Simulation summary

lanthanum iron silicide LaFeSi in P4/nmm / PBEsol / volume: 19.2 Å³/atom
La-Ni-In compound La11Ni4In9 in Cmmm / PBE / volume: 27.4 Å³/atom
LuTaO4 (lutetium orthotantalate) in P-4m2 / r2SCAN / volume: 11.1 Å³/atom; vs experiment: LuTaO4 (P2/c): volume 11.92 Å³/atom (diffraction)
MnZnSe2 in P3m1, -0.8% biaxial strain in the (11-20) plane / PBEsol / volume: 23.3 Å³/atom
SiWO5 in I4mm / vdW-DF-cx / volume: 15.0 Å³/atom
ordered Si0.5Ge0.5 in Iba2, (001) in-plane biaxial strain of +2.4% / MACE-MPA-0 (machine-learned potential) / volume: 20.5 Å³/atom
Sb2Te3 (diantimony tritelluride) in R-3m, (0001) in-plane biaxial strain of -1% / r²SCAN+D4 / volume: 32.7 Å³/atom; vs experiment: unstrained Sb2Te3 (R-3m): volume 31.97 Å³/atom (302 K, diffraction)
SbVO4 in I-4m2 / PBEsol (remark: not the ground state) / volume: 12.4 Å³/atom
W4S3Se5 in Cm, +1.5% uniaxial strain along [010] / GFN1-xTB (tight binding) / volume: 18.3 Å³/atom
cubic barium metatitanate, (110) in-plane biaxial strain of -1.5% / rigid-ion Morse (force field) / volume: 12.6 Å³/atom; vs experiment: unstrained BaTiO3 (Pm-3m): volume 12.86 Å³/atom (diffraction)
Cu-Zr compound CuZr in Pm-3m, (111) in-plane biaxial strain of +2% / PBEsol / volume: 17.1 Å³/atom
CsCl-type TiZn / MACE-MPA-0 (machine-learned potential) / volume: 15.5 Å³/atom
Pd-Ag-Zn-Al compound PdAg2ZnAl4 in Amm2 / PBEsol / volume: 15.6 Å³/atom
hexagonal boron nitride, (0001) in-plane biaxial strain of -0.5% / LDA / volume: 8.6 Å³/atom; vs experiment: unstrained BN (P63/mmc): volume 9.04 Å³/atom (diffraction)
titanium tin oxide TiSn3O8 in I-42m / PBE+SOC / volume: 11.5 Å³/atom
IrCo in R-3m, +1.2% uniaxial strain along [0001] / PBEsol / volume: 12.6 Å³/atom
W2Si3C5 in I-4m2, (001) in-plane biaxial strain of -2% / r2SCAN / volume: 11.2 Å³/atom
NaNCO in R3m, uniaxial strain ε = +2.4% along [0001] / PET-OMat-S (machine-learned potential) / volume: 14.9 Å³/atom; vs experiment: unstrained NaNCO (R3m): volume 13.93 Å³/atom (diffraction)
copper zinc gallium selenide CuZn2GaSe4 in R3m / r2SCAN / volume: 22.7 Å³/atom
Mg2Zn2SeTe3 in R3m / PBE / volume: 30.0 Å³/atom
NaBiZr2O6 in Pmm2 / SevenNet-l3i5 (machine-learned potential) / volume: 14.8 Å³/atom
CaF2 in Fm-3m, -0.5% uniaxial strain along [001] / MACE-MPA-0 (machine-learned potential) / volume: 14.1 Å³/atom; vs experiment: unstrained CaF2 (Fm-3m): volume 13.59 Å³/atom (298 K, diffraction)
FePd in R-3m, -2% biaxial strain in the (10-10) plane / PBE / volume: 13.7 Å³/atom
HfTe2 (hafnium(IV) telluride) in Fd-3m / r2SCAN / volume: 32.0 Å³/atom
CoAu2Cu in C2/m, +2% biaxial strain in the (100) plane / SevenNet-0 (machine-learned potential) / volume: 15.4 Å³/atom
ScTaO4 (scandium orthotantalate) in Cmc21 / PET-OMat-S (machine-learned potential) / volume: 13.0 Å³/atom
rock salt manganese monotelluride in Fm-3m / r2SCAN (remark: not the ground state) / volume: 25.3 Å³/atom; vs experiment: volume 26.73 Å³/atom (diffraction)
WMoO6 in P4mm, +0.8% uniaxial strain along [100] / MACE-MPA-0 (machine-learned potential) / volume: 14.6 Å³/atom
ordered SnS1.5Se0.5 in P3m1, under an applied pressure of 1.5 GPa / r²SCAN+D3(BJ) / volume: 22.5 Å³/atom
ordered Si0.6Ge0.4 in R-3m / LDA / volume: 16.0 Å³/atom
BaMn2As2 (barium manganese arsenide) in I4/mmm / SevenNet-0 (machine-learned potential) / volume: 21.0 Å³/atom
half-Heusler HfPtSn / PET-OMat-S (machine-learned potential) / volume: 21.6 Å³/atom; vs experiment: volume 20.94 Å³/atom (diffraction)